Computed values

formula & symmetry & method & magnetic moment [μB per atom] & expt. \\
\hline
Na3FeO4 & C2/c & r2SCAN+U & 0.00 & - \\
rhombohedral Eu$_2$SbAs & R$\bar{3}$m & DFT (r2SCAN) & 0.00 & - \\
Rb$_{2}$FeVF$_{6}$ & I4/mmm, #139 & DFT (r2SCAN) & 0.10 & - \\
half-Heusler LuNiSb & F-43m & r2SCAN+rVV10 & 0.00 & - \\
GdMg & P4/mmm & DFT (r2SCAN) & 0.00 & GdMg (Pm-3m): net moment = 2.5 μB/atom (roughly, the net moment of a canted state, at a low temperature, by magnetisation measurements) \\
V$_{4}$O$_{4}$(OH) & Cm, #8 & r2SCAN+U & 0.03 & - \\
HfNiP & Pnma, #62 & DFT-PBE & 0.00 & - \\
CuI & Pmm2, #25 & vdW-DF-cx & 0.00 & - \\
Hg$_{3}$Re$_{2}$O$_{8}$S$_{2}$ & R$\bar{3}$m, #166 & hybrid DFT (HSE06) & 0.00 & - \\
Hg$_{3}$Cd$_{2}$O$_{4}$ & C2/m, #12 & DFT (r2SCAN) & 0.00 & - \\
Na$_{3}$NiO$_{3}$ & Pc, #7 & DFT (r2SCAN) & 0.00 & - \\
KAgO & Cmme, #67 & vdW-DF3-opt2 & 0.00 & - \\